DFT results

WCo2Ag (space group P4/mmm) was studied in DFT-r2SCAN, where its volume equals 13.0 Å³ per atom. cubic ordered Mg0.5Zn0.5Ag (space group Fm-3m) was studied in rSCAN, where its volume equals 16.5 Å³ per atom. Experimentally, it has a volume of 16.78 Å³/atom (diffraction). Within PBE+D3(BJ), rhombohedral RbO3Cl (space group R3m) is found to have a volume of 17.9 Å³ per atom. As measured, it has a volume of 17.51 Å³/atom (diffraction). Within DFT-PBE, tetragonal hafnium titanium niobium nitride Hf2TiNbN4 (space group I-4m2) is found to have a volume of 11.1 Å³ per atom. zinc-blende InP (space group F-43m) (-1% uniaxial strain along [111]) was studied in PBE+D3(BJ), where its volume equals 25.3 Å³ per atom. Experimentally, unstrained InP (F-43m) has a volume of 25.27 Å³/atom (diffraction). Within DFT-PBEsol, ceria (ceric oxide) (space group Fm-3m) ((001) plane strained biaxially by +2.25%) is found to have a volume of 13.5 Å³ per atom. When unstrained CeO2 (Fm-3m) is measured, the volume is 13.20 Å³/atom (diffraction). NbMo (space group Pm-3m) was studied in optB88-vdW, where its volume equals 16.8 Å³ per atom. purple plague (gold dialuminide) (space group Fm-3m) ((110) plane strained biaxially by +0.8%) was studied in PET-OMat-S (machine-learned potential), where its volume equals 18.5 Å³ per atom. Measurements on unstrained AuAl2 (Fm-3m) find a volume of 18.00 Å³/atom (diffraction). Within r2SCAN+D4, rhombohedral B2PSb (space group R3m) (-1.5% uniaxial deformation along [0001]) is found to have a volume of 14.5 Å³ per atom. fluorite-type PtAl2 (space group Fm-3m) was studied in DFT-r2SCAN, where its volume equals 17.2 Å³ per atom. In the lab, PtAl2 (Fm-3m) shows a volume of 17.20 Å³/atom (diffraction). Within PET-OMAD-S (machine-learned potential), Cu2O (space group Pn-3m) (-0.5% biaxial strain in the (001) plane) is found to have a volume of 12.6 Å³ per atom. Experimentally, unstrained Cu2O (Pn-3m) has a volume of 12.96 Å³/atom (diffraction). tetragonal ordered In0.25Ga0.75P (space group P-4m2) was studied in DFT (LDA), where its volume equals 21.1 Å³ per atom. berndtite (stannic sulfide) (space group P-3m1) ((0001) plane strained biaxially by +1%) was studied in PET-OMat-S+D3(BJ) (machine-learned potential), where its volume equals 22.7 Å³ per atom. Within optB88-vdW, tetragonal titanium zirconium carbide Ti2ZrC3 (space group I4/mmm) is found to have a volume of 11.3 Å³ per atom. wurtzite carborundum (under 20 GPa) was studied in DFT-PBEsol, where its volume equals 9.6 Å³ per atom. As measured, SiC (P63mc) at ambient pressure has a volume of 10.34 Å³/atom (diffraction). Within DFT-PBE, trigonal aluminum gallium nitride Al2GaN3 (space group P-3m1) is found to have a volume of 8.9 Å³ per atom. β-cristobalite SiO2 (space group I-42d) (-1.5% biaxial strain in the (001) plane) was studied in PET-OMAD-S (machine-learned potential), where its volume equals 14.9 Å³ per atom. Experiment gives unstrained SiO2 (P3221) a volume of 12.58 Å³/atom (298 K, diffraction). Within DFT-r2SCAN, rhombohedral calcium carbodiimide (space group R-3m) is found to have a volume of 14.6 Å³ per atom. In the lab, it shows a volume of 14.54 Å³/atom (diffraction). tetragonal Al3P2Sb (space group I-4m2) ((001) plane strained biaxially by +1.6%) was studied in PBE+D3, where its volume equals 23.7 Å³ per atom. L10 PdAg was studied in EAM (force field), where its volume equals 15.7 Å³ per atom. tetragonal intermetallic TiPd2 (space group I4/mmm) was studied in DFT-r2SCAN, where its volume equals 15.2 Å³ per atom. Within DFT-PBE, Mo2SiP (space group P-6m2) is found to have a volume of 14.7 Å³ per atom. B1 indium mononitride was studied in DFT-r2SCAN, where its volume equals 12.6 Å³ per atom. In the lab, InN (P63mc) shows a volume of 15.39 Å³/atom (diffraction). B2 AuMg (space group Pm-3m) was studied in vdW-DF-cx, where its volume equals 17.4 Å³ per atom. As measured, AuMg (Pm-3m) has a volume of 17.31 Å³/atom (diffraction). cubic trilithium antimonide (space group Fm-3m) was studied in DFT (LDA), where its volume equals 16.2 Å³ per atom. Measurements on it find a volume of 17.64 Å³/atom (diffraction). Within DFT-PBEsol, rock-salt barium monotelluride is found to have a volume of 41.8 Å³ per atom. Experiment gives it a volume of 42.62 Å³/atom (diffraction). Within DFT (LDA), C54-titanium disilicide (+0.75% uniaxial deformation along [010]) is found to have a volume of 13.6 Å³ per atom. As measured, unstrained TiSi2 (Fddd) has a volume of 14.14 Å³/atom (diffraction). Within DFT (LDA), cubic intermetallic LaAl6 (space group Pm-3m) is found to have a volume of 30.0 Å³ per atom. rhombohedral zirconium niobium boride ZrNb2B6 (space group R-3m) was studied in PET-OMAD-S (machine-learned potential), where its volume equals 9.4 Å³ per atom. Within MEAM (force field), rock-salt columbium carbide ((111) plane strained biaxially by +0.8%) is found to have a volume of 12.0 Å³ per atom. When unstrained NbC (Fm-3m) is measured, the volume is 11.16 Å³/atom (diffraction). tetragonal gallium scandium nitride Ga2ScN3 (space group I-4m2) was studied in optB88-vdW, where its volume equals 12.8 Å³ per atom. trigonal ordered Mg0.5Cd0.5S (space group P3m1) was studied in RPBE, where its volume equals 25.6 Å³ per atom.